1. CoC2N2S2 [C2/m], sheet, 3 layers: LDA largest local spin magnetic moment μ_spin 0.771 μ_B
2. tolbachite (CuCl2) [C2/m], freestanding sheet, N = 2 layers: PBEsol+D3 largest local spin magnetic moment μ_spin 0.486 μ_B
3. Fe2AsCl, freestanding sheet: HSE06 largest local spin magnetic moment μ_spin 3.019 μ_B
4. Si12CN15 [P-6]: r²SCAN+D3(BJ) largest local spin magnetic moment μ_spin 0.391 μ_B
5. Cr4O4BrCl3, freestanding sheet: r2SCAN largest local spin magnetic moment μ_spin 2.448 μ_B, mixing energy relative to isostructural CrOBr and CrOCl sheets -0.768 meV/atom
6. hexagonal perovskite RbNiCl3: r2SCAN largest local spin magnetic moment μ_spin 1.573 μ_B [lab value: ordered moment = 1.2 μB (for Ni, neutron diffraction)]
7. ilmenite NiTiO3(0001) surface [R-3], 18.4 Å thick layer: PBEsol largest local spin magnetic moment μ_spin 1.530 μ_B
8. EuS [Fm-3m]: PBE largest local spin magnetic moment μ_spin 7.051 μ_B
9. Cs2MnHgF6 [Fm-3m]: PBE largest local spin magnetic moment μ_spin 2.784 μ_B
10. V3As2Se3 [P-62m]: HSEsol (remark: not the ground state) largest local spin magnetic moment μ_spin 1.490 μ_B
11. Li3MnO2F2 [Cmmm]: revTPSS largest local spin magnetic moment μ_spin 3.500 μ_B
12. rhombohedral CrCl3, freestanding sheet, layer count 1: LDA largest local spin magnetic moment μ_spin 3.124 μ_B
13. NiBr2, freestanding sheet: r2SCAN largest local spin magnetic moment μ_spin 1.543 μ_B
14. brucite-type H2FeO2, freestanding sheet, N = 3 layers: LDA+U largest local spin magnetic moment μ_spin 3.587 μ_B
15. ScBi2FeO6 [R3]: LDA (remark: not the ground state) largest local spin magnetic moment μ_spin 4.086 μ_B
16. rutile-type VF2: HSE06 largest local spin magnetic moment μ_spin 2.728 μ_B
17. MnNiTi2O6 [R3]: PBE (remark: not the ground state) largest local spin magnetic moment μ_spin 4.159 μ_B
18. Mn3Sn [P63/mmc]: LDA largest local spin magnetic moment μ_spin 1.823 μ_B [lab value: ordered moment = 3 μB (for Mn, by neutron diffraction)]
19. NiO [R-3m]: RPBE largest local spin magnetic moment μ_spin 1.399 μ_B [lab value: ordered moment = 2 μB (rhombohedral, for Ni, neutron diffraction)]
20. Sn3Ge3N8 [R-3m], Cr substituting for Ge (4-fold site), 1 in 6: r2SCAN largest local spin magnetic moment μ_spin 1.994 μ_B
21. perovskite KZnF3, neutral potassium vacancy (VK), simulation box of 35 atoms: r²SCAN+D3(BJ) largest local spin magnetic moment μ_spin 0.064 μ_B
22. K2MgNiF6 [P4/mmm]: LDA largest local spin magnetic moment μ_spin 1.694 μ_B
23. cubic SrTiO3, neutral oxygen self-interstitial (O(i)), simulation box of 40 atoms: LDA (remark: doubtful) largest local spin magnetic moment μ_spin 0.932 μ_B
24. VO2(R), (001) surface plane, 7.0 Å thick layer: HSE06 (remark: doubtful) largest local spin magnetic moment μ_spin 1.020 μ_B
25. FeGa2S4 [P-3m1], sheet, 2 layers: r2SCAN largest local spin magnetic moment μ_spin 3.420 μ_B
26. NaMnO2 [P2/c]: r²SCAN+rVV10 largest local spin magnetic moment μ_spin 3.641 μ_B [lab value: NaMnO2 (C2/m): ordered moment = 2.92 μB (for Mn)]
27. WVS3Se [P3m1], bismuth atom occupying a selenium lattice site (Bi(Se)), 1 in every 4 substituted: HSE06 largest local spin magnetic moment μ_spin 0.997 μ_B
28. RbTlO [P4/nmm], nitrogen atom occupying an oxygen lattice site (NO), 1 in every 8 substituted: rSCAN largest local spin magnetic moment μ_spin 0.586 μ_B
29. Cu2MnGeS4 [Pmn21]: RPBE largest local spin magnetic moment μ_spin 4.023 μ_B [lab value: ordered moment = 4.3 μB (for Mn, neutron diffraction)]
30. CdCl2-type NiI2 [R-3m], freestanding sheet, N = 2 layers: LDA (VWN) (remark: not the ground state) largest local spin magnetic moment μ_spin 1.149 μ_B
31. Ge3Si3N8 [R3], neutral Ge vacancy, 28-atom cell: PBEsol (remark: doubtful) largest local spin magnetic moment μ_spin 0.499 μ_B
32. NaCrSe2(11-20) surface [R-3m], 3.8 Å thick layer: PBE largest local spin magnetic moment μ_spin 2.989 μ_B